Calculated properties

Cu2CoSiS4 [I-42m], -0.8% biaxial strain in the (001) plane | DFT-r2SCAN | cell volume per atom 17 Å³/atom [lab value: unstrained Cu2CoSiS4 (I-42m): volume = 17.87 Å³/atom (diffraction)]
rhombohedral NiAg [R-3m, #166], in the NiCu lattice | DFT-PBEsol | mean nearest-neighbour distance 2.477 Å | average nearest-neighbor distance at the 12-coordinate Ag site 2.483 Å
BaSrZrNbO6 [P4mm] | DFT-PBE | lattice parameter a 4.148 Å | c 8.312 Å | D_calc 5.863 g/cm^3 | mean nearest-neighbour distance 2.225 Å | minimum first-shell distance around Sr 2.885 Å | maximum distance from Sr to its first-shell neighbors 2.934 Å
orthorhombic Fe2CoNi [Cmmm, #65] | TPSS | DOS within ~0.2 eV of EF 0.857 states/eV per atom | Fermi velocity averaged over the Fermi surface 3.022 10⁵ m/s | spin polarization around the Fermi energy -53.99 % | highest spin moment of any atom 2.571 Bohr magnetons
rhombohedral Ag2Cu2Al [R3m, #160] | DFT-PBE (remark: doubtful: the k-mesh, or the interpolation on it, may be too coarse) | DOS within ~0.2 eV of EF 0.280 states/eV per atom
orthorhombic CoFe2 [Fmmm, #69] | DFT-PBE | magnetic moment 2.3 μ_B/atom
GaGeN2 [P63/mmc] | rev-vdW-DF2 | DOS within ~0.2 eV of EF 0.351 states/eV per atom
rhombohedral SbFeO3 [R3c, #161], ε_biax = +1% in the (0001) plane | PET-OMat-S (machine-learned potential) | cell volume per atom 14 Å³/atom
cubic PtIrSi [F-43m, #216] | DFT-PBE | formation energy -0.6 eV/atom
cubic GeSn7 [P-43m, #215], +1.6% [110] uniaxial strain | GFN1-xTB (tight binding) | cell volume per atom 33 Å³/atom
orthorhombic TiHf2Si6 [C222, #21] | PET-OMAD-S (machine-learned potential) | VRH shear modulus G 83.96 GPa | polycrystalline Young's modulus (Hill) 208.6 GPa | Poisson's ratio from the Hill-averaged bulk and shear moduli 0.242 | longitudinal wave velocity of the polycrystalline aggregate 5.952 km/s | transverse sound velocity vt of the polycrystalline aggregate 3.472 km/s | Debye characteristic temperature from elastic data 463.0 K
trigonal FeCoNi [P3m1, #156], applied [0001]–[1-100] shear of +2.4% | DFT-r2SCAN | DOS within ~0.2 eV of EF 0.914 states/eV per atom | Fermi velocity averaged over the Fermi surface 3.196 10⁵ m/s | spin polarization around the Fermi energy -70.34 % | highest spin moment of any atom 2.892 Bohr magnetons
half-Heusler NbCoSb | DFT-r2SCAN (remark: doubtful: the average over energy may be far from the value at the Fermi level itself, and can even change the other way) | DOS within ~0.2 eV of EF 1.433 states/eV per atom
rhombohedral Mn3Fe8Co [R32, #155] | PET-OMat-S (machine-learned potential) | formation energy 0.0 eV/atom
tetragonal SnSi5Ge6 [P-4m2, #115] | HSE06@PBE | calculated direct band gap 0.855 eV
rhombohedral GeMo2SnTe6 [R3, #146], ε_biax = -1.5% in the (0001) plane, all other strains zero | rev-vdW-DF2 | DOS within ~0.2 eV of EF 0.483 states/eV per atom | spin polarization around the Fermi energy 65.77 % | highest spin moment of any atom 1.857 Bohr magnetons | E_strain 4.714 meV atom⁻¹ | average in-plane stress (σxx + σyy)/2 (tensile > 0) -1.736 GPa